Task: estimate the Stillinger-Weber (force field) result for monoclinic CdS (Cm, no. 8).
Answer: mean atomic volume 24.8 Å3/atom
When CdS (F-43m) is measured, the volume is 24.81 Å³/atom (diffraction).

Q: What does rVV10 give for a 2D slab of trigonal Na2H6PtO6 (P-3, no. 147) (1 layer)?
A: The theoretical E_gap is 2.90 eV.

Task: estimate the GGA-PBEsol result for hexagonal BaIr (P63/mmc, no. 194).
Answer: mean atomic volume 36.0 Å3/atom

Task: estimate the HSE result for Ac2CoSnO6 (C2/m) (remark: not the ground state).
Answer: theoretical maximum bandgap in the neighbourhood of the Fermi energy 3.782 eV, theoretical occupied-unoccupied gap 3.782 eV and largest local spin magnetic moment μ_spin 2.692 μ_B

Q: What does HSE give for Nb_W in a sheet of Ag2WSe4 (1 in 4) (remark: doubtful)?
A: The total magnetic moment per cell is 1 μ_B.

Task: estimate the PET-OMat-S (machine-learned potential) result for monoclinic Y2CrCo2Al (C2/m, no. 12).
Answer: heat of formation -0.14 eV atom⁻¹

Q: What does HSE give for the (010) surface of rhombohedral ordered Cd0.8Hg0.2Se0.4Te0.6 (R3m, no. 160) (6.7 Å film)?
A: The valence band maximum below the vacuum level is 5.78 eV.

Q: What does LDA+U give for monoclinic Ba2Cu2Cd2S5 (C2/m, no. 12)?
A: The electron effective mass m* is 0.21 m₀.